Calculated properties

Q: What does GGA-PBEsol give for YPd2Sn2 (I4/mmm)?
A: The volume is 21 Å³/atom.

Q: What does LDA give for orthorhombic C1 Cl1 F3 (Cmc2_1) (pressure: 3 GPa)?
A: The volume is 12 Å³/atom.

Task: estimate the r²SCAN result for monoclinic Cu6 Ge2 In1 Y6 (C2/m) (pressure: 10 GPa).
Answer: volume 18 Å³/atom

Task: estimate the LDA result for hexagonal Cu1 Hf1 Pb1 (P6_3/mmc).
Answer: volume 18 Å³/atom

Q: What does HSE give for orthorhombic S1 Se3 Zn4 (Pmm2)?
A: The volume is 22 Å³/atom.

Q: What does PET-MAD-S 1.6 (machine-learned potential) give for hexagonal Al1 Fe1 Ga1 Ta6 (P-6) (-0.5% uniaxial strain parallel to [0001])?
A: The volume is 16 Å³/atom.

Q: What does r²SCAN give for Cu2GeS3 (Imm2)?
A: The volume is 18 Å³/atom.

Q: What does rev-vdW-DF2 give for 1T'-TaTe2 (C2/m) (at 1.5 GPa)?
A: The volume is 26 Å³/atom.
In experiments on TaTe2 (C2/m) at ambient pressure, the volume is 26.32 Å³/atom (diffraction).

Q: What does rVV10 give for monoclinic S1 Se3 Sn2 (Cm) (ordered Cm structure with 50% unlike-atom pairs)?
A: The volume is 32 Å³/atom.

Q: What does r²SCAN give for tetragonal Cr1 Mo1 O6 (P4/mmm) (pressure: 2.5 GPa)?
A: The volume is 13 Å³/atom.

Q: What does GGA-PBEsol give for orthorhombic Co3 Ru1 Si8 (Cmmm) (pressure: 8 GPa)?
A: The volume is 13 Å³/atom.

Q: What does EAM (force field) give for Ta3W2Mo (Cmmm)?
A: The volume is 17 Å³/atom.